First-principles data

Within PET-MAD-S 1.6 (machine-learned potential), Zn2Pd3CdMg2 in Immm, #71 is found to have a GH of 37.16 GPa, an aggregate Young's modulus Y (VRH) of 98.76 GPa, a highest Γ-point phonon frequency of the simulation cell of 262.9 cm-1, an energy of mixing ΔE_mix (reference states: Mg3Pd3Zn2 and Cd3Pd3Zn2, both in space group Immm) of -15.40 meV atom⁻¹, an isotropic Poisson ratio (VRH) of 0.329 and a polycrystalline longitudinal sound velocity of 4.248 km s⁻¹.

Within MACE-MPA-0 (machine-learned potential), La2PtAl3 in R-3m is found to have a GH of 38.24 GPa, an aggregate Young's modulus Y (VRH) of 98.14 GPa, a c11 of 122.3 GPa, a c12 of 48.23 GPa, a c13 of 54.36 GPa and a c33 of 120.9 GPa.

Zn2Ag2MgSr in P-3m1, #164 was studied in PET-OMAD-S (machine-learned potential), where its GH equals 24.07 GPa, its aggregate Young's modulus Y (VRH) equals 62.50 GPa, its c11 equals 106.8 GPa, its c12 equals 50.16 GPa, its c13 equals 27.64 GPa and its c33 equals 64.61 GPa.

In experiments on Ga2O3 (C2/m), the shear modulus is 79.9 GPa (single crystal, resonant ultrasound spectroscopy) and the Poisson's ratio is 0.31 (single crystal, resonant ultrasound spectroscopy). In experiments on Ga2O3 (R-3c), the Young's modulus is 283.4 GPa (film, (0001) face, nanoindentation). Within PET-OMAD-S (machine-learned potential), corundum-type gallium oxide is found to have a GH of 92.55 GPa, an aggregate Young's modulus Y (VRH) of 242.3 GPa, a ΔE (vs. C2/m phase) of 8.44 meV atom⁻¹, an isotropic Poisson ratio (VRH) of 0.309, a polycrystalline longitudinal sound velocity of 7.231 km s⁻¹ and a polycrystalline shear wave velocity of 3.802 km s⁻¹.

MgGeAsP in I2_12_12_1, #24 was studied in PET-OMAD-S (machine-learned potential), where its GH equals 26.86 GPa, its aggregate Young's modulus Y (VRH) equals 70.08 GPa, its highest Γ-point phonon frequency of the simulation cell equals 358.7 cm-1, its energy of mixing ΔE_mix (reference states: MgGeP2 and MgGeAs2, both in space group I-42d) equals 3.136 meV atom⁻¹, its isotropic Poisson ratio (VRH) equals 0.304 and its polycrystalline longitudinal sound velocity equals 5.130 km s⁻¹.

ZrRhP in F-43m was studied in PET-OMat-S+D3(BJ) (machine-learned potential), where its GH equals 60.13 GPa, its aggregate Young's modulus Y (VRH) equals 161.3 GPa, its c11 equals 227.2 GPa, its c12 equals 140.8 GPa, its c44 equals 75.05 GPa and its isotropic Poisson ratio (VRH) equals 0.342.

Within MACE-MPA-0 (machine-learned potential), Ga2InNi3Ti3 in Amm2, #38 is found to have a GH of 45.83 GPa, an aggregate Young's modulus Y (VRH) of 123.2 GPa, a highest Γ-point phonon frequency of the simulation cell of 242.8 cm-1, an energy of mixing ΔE_mix (reference states: TiNiGa and TiNiIn, both in space group P-62m) of 2.096 meV atom⁻¹, an isotropic Poisson ratio (VRH) of 0.344 and a polycrystalline longitudinal sound velocity of 5.177 km s⁻¹.

V2Ti2CN3 in Pm, #6 was studied in PET-MAD-S 1.6 (machine-learned potential), where its GH equals 158.0 GPa, its aggregate Young's modulus Y (VRH) equals 395.6 GPa, its isotropic Poisson ratio (VRH) equals 0.252, its polycrystalline longitudinal sound velocity equals 9.157 km s⁻¹, its polycrystalline shear wave velocity equals 5.275 km s⁻¹ and its Debye temperature (elastic) equals 832.3 K.